Simulation summary

Ga3AlP2As2 (P3m1), under 4 GPa
functional: mTASK
computed direct gap Eg,dir: 2.053 eV

B5P3AsSb (R3m)
functional: r2SCAN0
computed direct gap Eg,dir: 3.083 eV

2H-CuScO2
functional: optB88-vdW
computed direct gap Eg,dir: 2.507 eV
observed: CuScO2 (3-layer polytype, R-3m): optical gap 3.88 eV (powder, UV-vis absorption spectra)

sinoite (Si2N2O), (001)-plane biaxial strain: +4.5%, cell clamped out of plane
functional: B1WC
computed direct gap Eg,dir: 5.752 eV

Cd3MgS2Se2 (R-3m)
functional: HISS
computed direct gap Eg,dir: 1.599 eV

GaIn4As4Sb (I-4m2), biaxial ε∥ = +1.5%, (001) plane
functional: DFT-HSE06
computed direct gap Eg,dir: 0.187 eV
energy relative to the unstrained structure: 3.227 meV per atom
average of the two in-plane principal stresses (tension taken as positive): 1.190 GPa

ZrPb2S5Se (P3m1)
functional: DFT (LDA)
remark: doubtful: the gap is so narrow that the bands may be crossed or inverted
computed direct gap Eg,dir: 0.441 eV

AlInPAs (Pmm2), at the lattice parameters of InGaPAs
functional: DFT-HSE06
computed direct gap Eg,dir: 1.860 eV